Within B3LYP, SiZrO$_{4}$ (P-4m2) (at 3 GPa) is found to have a theoretical E$_{g}$ of 4.25 eV. When SiZrO4 (I41/amd) at ambient pressure is measured, the band gap is 7.1 eV (estimate from synchrotron-excited luminescence spectra).
NiPtGeSi (Pm) (+1.2% biaxial strain in the (001) plane) was studied in PBE, where its theoretical E$_{g}$ equals 0.00 eV.
BiScNa$_{2}$Sb (P4/nmm) (at 1 GPa) was studied in rVV10, where its theoretical E$_{g}$ equals 0.00 eV.
Within HSE06, HfGeSi$_{2}$O$_{8}$ (P3m1) is found to have a theoretical E$_{g}$ of 5.85 eV.
WZr$_{3}$Ge$_{3}$Si$_{5}$ (P2) (+6.75% shear strain between [010] and [100]) was studied in revPBE, where its theoretical E$_{g}$ equals 0.00 eV.
211 MAX phase vanadium aluminum carbide (-2% biaxial strain in the (0001) plane) was studied in PBEsol, where its theoretical E$_{g}$ equals 0.00 eV. Experiment gives unstrained V2AlC (MAX phase, P63/mmc) a band gap of 0 eV (a metal, no gap).
Within HSE06@PBE, ordered MoS$_{1.5}$Se$_{0.5}$ (Pmn2$_{1}$) (+1.5% biaxial strain in the (010) plane) is found to have a theoretical E$_{g}$ of 1.05 eV. In experiments on MoS1.5Se0.5 (alloy, P63/mmc), the optical gap is 1.79 eV (1 layer, photoluminescence).
Within rev-vdW-DF2, La2PbHfO6 (R-3) (at 3 GPa) is found to have a theoretical E$_{g}$ of 2.23 eV.
rosiaite-type calcium metaantimonate (+2.25% uniaxial strain along [1-100], other dimensions held) was studied in PBEsol, where its theoretical E$_{g}$ equals 2.58 eV. In experiments on unstrained CaSb2O6 (layered structure, P-31m), the band gap is 3.6 eV.
Within PBE, WHfTe$_{8}$ (P422) (-2.25% biaxial strain in the (001) plane) is found to have a theoretical E$_{g}$ of 0.00 eV.
TiTa2C3 (P-3m1) was studied in LAK, where its theoretical E$_{g}$ equals 0.00 eV.
SnSc$_{3}$B (Pm-3m) (at 6 GPa) was studied in B3PW91, where its theoretical E$_{g}$ equals 0.00 eV.